| Crystal | Symmetry | Case | Functional | Remark | Result | experiment |
|---|---|---|---|---|---|---|
| CdZnSnO4 | Imma | - | PBEsol | - | volume per atom 12.8 Å3/atom | - |
| cubic perovskite lead titanium oxide | - | at p = 8 GPa | HSEsol | - | calculated minimum direct energy gap 2.660 eV | - |
| HfSn3O8 | Pmmm | +0.75% shear strain between [100] and [001] | rev-vdW-DF2 | - | directional harmonic mean hole mass ⟨1/mh*⟩⁻¹ 1.662 m₀ | - |
| AlWMo | Imm2, No. 44 | at p = 16 GPa | r2SCAN | - | average DOS within approximately ±0.2 eV of the Fermi level 0.536 states/eV per atom; average electron speed at the Fermi level 5.591 10⁵ m/s | - |
| Cu3Au-type Ni3Mn | - | - | PBEsol | - | density 8.899 g/cm^3; mean nearest-neighbour distance 2.479 Å; lattice parameter along the a axis 3.506 Å; mean distance between the manganese site and the 12 closest atoms 2.479 Å | a = 3.58 Å (cP4) |
| InGaO2 | R3m, No. 160 | - | LDA | - | average DOS within approximately ±0.2 eV of the Fermi level 0.120 states/eV per atom | - |
| cubic cadmium(II) telluride | - | (110)-plane biaxial strain: -0.5% | PBE | without LO-TO splitting | highest-frequency Γ mode without LO–TO splitting 138 cm⁻¹ | unstrained CdTe (F-43m): highest zone-centre phonon = 141 cm⁻¹ (Raman scattering) |
| InGaS2 | - | nanosheet | r2SCAN | - | lowest zone-center optical phonon frequency (negative if imaginary) 57.22 cm⁻¹ | - |
| CoAl2 | P-3m1, No. 164 | - | rVV10 | - | net spin moment 0.17 μ_B/atom | - |
| Be4I5Br3 | P1, No. 1 | at p = 1.5 GPa | LDA | - | me* 0.42 m₀ | - |
| niobium monophosphide | Pnma, No. 62 | - | PBEsol | - | lattice parameter along the a axis 5.959 Å; lattice parameter b 3.295 Å; c-axis lattice parameter 6.452 Å; density 6.494 g/cm^3; mean nearest-neighbour distance 2.480 Å; minimum pair distance r_min around Nb sites 2.480 Å | NbP (α): density = 6.4 g/cm³ (X-ray) |
| MoSeTe | - | nanosheet | AM05 | doubtful | valence band maximum below the vacuum level 4.84 eV | - |
| MgZnSc4O8 | F-43m | -1.2% uniaxial strain along [001] | SevenNet-l3i5 (machine-learned potential) | - | ΔE vs. the undeformed cell 0.754 meV per atom; σ (uniaxial, tension positive) -1.624 GPa | - |
| HfNbCrN3 | P3m1, No. 156 | uniaxial strain ε = +2% along [0001] | AM05 | - | average DOS within approximately ±0.2 eV of the Fermi level 0.356 states/eV per atom; spin polarisation near the Fermi level -6.66 %; maximum spin magnetic moment on a single atom 2.261 μB | - |
| MnP-type iron monoarsenide | - | - | PBE | - | lattice parameter along the a axis 5.483 Å; lattice parameter b 3.289 Å; c-axis lattice parameter 6.056 Å; density 7.954 g/cm^3; mean nearest-neighbour distance 2.344 Å | a = 5.442, b = 3.373, c = 6.028 Å (orthorhombic MnP-type, 300 K, Pnma setting, diffraction, on the paper's own axes), density = 7.83 g/cm³ (298 K) |
| Si2CGe | I-42d | +2% biaxial strain in the (001) plane, other dimensions held | r2SCAN | - | directional harmonic mean hole mass ⟨1/mh*⟩⁻¹ 0.439 m₀; mean in-plane normal stress in the tension-positive convention 5.931 GPa | - |